[r2SCAN+D3(BJ)] trigonal SnHfS4 (P-3m1), in the unit cell of HfTiS4: effective mass of electrons = 0.56 m_e
[PBE0] LiSc2BiO6 (R3), R3 order with 100% unlike pairs: computed band gap Eg = 4.5 eV
[HSE06] rhombohedral PSb2Te4 (R-3m) (remark: doubtful: it includes the strain energy of another functional's geometry): formation energy = 0.1 eV/atom
[r2SCAN] rhombohedral Nb4N3 (R-3m): calculated density = 8.183 g/cm³, mean nearest-neighbour distance = 2.180 Å, a-axis length = 3.111 Å, lattice parameter c = 30.05 Å, average Nb-site bond length (first coordination sphere) = 2.195 Å; vs experiment: NbN0.75 (alloy, tetragonal, I4/mmm): density 8.32 g/cm³ (300 K, 42.9 at.% N)
[LDA] Cs2LiInCl6 (Fm-3m): average volume per atom = 25 A^3/atom; vs experiment: Cs2LiInCl6 (R-3m): volume 28.02 Å³/atom (diffraction)
[HSE06] TiTa2CrN4 (R3m): density of states N(E) averaged over approximately EF ± 0.2 eV = 0.275 states/eV per atom, spin polarisation near the Fermi level = -4.03 %, largest local spin magnetic moment μ_spin = 2.568 μ_B
[HSE06] orthorhombic Hf3Si (Cmcm) (remark: doubtful: it includes the strain energy of another functional's geometry): formation energy = -0.3 eV/atom
[LDA] wurtzite lithium bromide: low-frequency dielectric constant = 5; vs experiment: LiBr (NaCl type, Fm-3m): static permittivity 13.2 (infrared reflectivity oscillator fit)
[AM05] Ti4RuRh (P4/mmm): average volume per atom = 15 A^3/atom
[PBEsol] SnSiGeO6 (P1), +1.6% biaxial strain in the (010) plane (remark: doubtful): hole conductivity effective mass (directional harmonic mean) = 4.596 m_e
[PBEsol] Pb5SnS6 (C2/m): formation energy = -0.5 eV/atom
[HSE06] cubic platinous oxide (PtO) (Fm-3m) (remark: doubtful: it includes the strain energy of another functional's geometry): total energy with respect to the P42/m structure = 993.4 meV per atom
[HSE06] trigonal Zn5HgSe2Te4 (P3m1): computed band gap Eg = 0.8 eV
[PET-OMAD-S (machine-learned potential)] monoclinic PbZn2Ba2 (C2/c): min. optical phonon freq. at Γ (imag. as negative) = 38.60 1/cm
[PET-MAD-S 1.6+D3(BJ) (machine-learned potential)] rhombohedral PdNa2Br6 (R-3): C44 = 10.73 GPa, Voigt-Reuss-Hill Poisson ratio ν_VRH = 0.300
[HSE06] tetragonal SnCl2F (I4/mmm), in the unit cell of PbCl2F: mean nearest-neighbour distance = 2.296 Å, average of the 2 shortest interatomic distances from the Sn site = 2.248 Å